Simulation summary

* LiCrW2O8 in C2/c: r2SCAN+U and HSE06 static dielectric constant 15.9
* high-temperature BaSiO3: DFT (r2SCAN) static dielectric constant 12.3; vs measured: static permittivity = 11.1 (polycrystal, 92.4% dense, Hakki-Coleman resonator)
* CsCl-type RbBr in Pm-3m: r2SCAN and r2SCAN+rVV10 static dielectric constant 6.3; vs measured: RbBr (rock salt, Fm-3m): static permittivity = 5
* AgNi2RuO6 in R3: r2SCAN+U and HSE06 static dielectric constant 27.7
* BaAg2ZnF8 in P-1: r2SCAN and HSE06 static dielectric constant 7.4
* Dy2O2Te in I4/mmm: DFT (r2SCAN) static dielectric constant 22.2
* C2H9Ag2N2S3Sb in Pc: r2SCAN and r2SCAN+rVV10 static dielectric constant 7.8
* Ba2SiTe2Se2 in P21/m: r2SCAN and r2SCAN+rVV10 static dielectric constant 11.4
* BiNbF10 in P-1: r2SCAN and r2SCAN+rVV10 static dielectric constant 6.7
* VCoGe in F-43m: DFT (r2SCAN) static dielectric constant 40.1
* Na2ZrGe2O7 in P-1: DFT (r2SCAN) static dielectric constant 11.7
* La2ZnMnO6 in C2/m: r2SCAN+U and HSE06 static dielectric constant 26.7
* CoAlW2O8 in P-1: r2SCAN+U and HSE06 static dielectric constant 18.1
* Ag2HgI4 in P-42m: r2SCAN and r2SCAN+rVV10 static dielectric constant 9.0
* β-Zn2P2O7 in C2/m: DFT (r2SCAN) static dielectric constant 14.3; vs measured: Zn2P2O7 (α, C2/c): static permittivity = 7.5 (ceramic, microwave frequency, sintered at 875 C)
* Ni2W(CN)8 in I4/mcm: DFT (r2SCAN) static dielectric constant 3.4
* BaPt(BO3)2 in R-3: DFT (r2SCAN) static dielectric constant 9.0
* AgAlTeSe in Cc: r2SCAN and r2SCAN+rVV10 static dielectric constant 9.0
* Zn3(AsO4)2 in P2_1/c: DFT (r2SCAN) static dielectric constant 10.0
* NaAg3O2 in Ibam: DFT (r2SCAN) static dielectric constant 8.0
* Ba2S3 in I4_1md: r2SCAN and r2SCAN+rVV10 static dielectric constant 12.8
* Rb4Fe2S5 in P-1: r2SCAN+rVV10 and HSE06 static dielectric constant 8.0
* La2MnZrS6 in P2_1/c: r2SCAN and HSE06 static dielectric constant 26.0
* PdAu2F6 in P-1: r2SCAN and r2SCAN+rVV10 static dielectric constant 8.3
* BeGeAsP in I2_12_12_1: DFT (r2SCAN) static dielectric constant 11.5
* Y2MgZrO6 in P2_1/c: DFT (r2SCAN) static dielectric constant 22.8
* BiGeF5 in P1: DFT (r2SCAN) static dielectric constant 15.6
* Li2Cu2TeO6 in C2/m: r2SCAN and HSE06 static dielectric constant 11.5
* Gd2ZnO4 in C2/m: r2SCAN and HSE06 static dielectric constant 19.3
* Rb2LiGaF6 in R-3m: DFT (r2SCAN) static dielectric constant 7.1
* Zr2NiRuBi2 in I-42d: DFT (r2SCAN) static dielectric constant 27.8
* BiGaSe3 in Ama2: r2SCAN and r2SCAN+rVV10 static dielectric constant 16.7